{"formula": "DyNiGe2", "sg": "Immm", "xc": "r²SCAN", "average volume per atom [Å^3/atom]": 17, "measured": "volume 18.22 Å³/atom (293 K, diffraction)"}
{"formula": "Ra2Sn", "sg": "Fm-3m", "xc": "r²SCAN", "average volume per atom [Å^3/atom]": 54}
{"formula": "FeGe2F6", "sg": "C2/c", "xc": "r2SCAN+U+rVV10", "average volume per atom [Å^3/atom]": 14}
{"formula": "Mg2CdBr6·12H2O", "sg": "R-3", "xc": "r2SCAN+rVV10", "average volume per atom [Å^3/atom]": 12}
{"formula": "ScRhGe", "sg": "P-62m", "xc": "r²SCAN", "average volume per atom [Å^3/atom]": 16}
{"formula": "KCd4Sb3", "sg": "R-3m", "xc": "r2SCAN+rVV10", "average volume per atom [Å^3/atom]": 30}
{"formula": "Sc2Pd9Pt", "sg": "P4/mmm", "xc": "r²SCAN", "average volume per atom [Å^3/atom]": 15}
{"formula": "Ag2PdF8", "sg": "C2/m", "xc": "r²SCAN", "average volume per atom [Å^3/atom]": 13}